We ran DFT-r2SCAN on orthorhombic VSi$_2$ (Ccce) and found that its shear modulus of elasticity is 152 GPa and its E is 360 GPa. When VSi2 (P6222) is measured, the shear modulus is 147.9 GPa (single crystal, Hill average of measured single-crystal elastic constants) and the Young's modulus is 342.6 GPa (single crystal, Hill average of measured single-crystal elastic constants).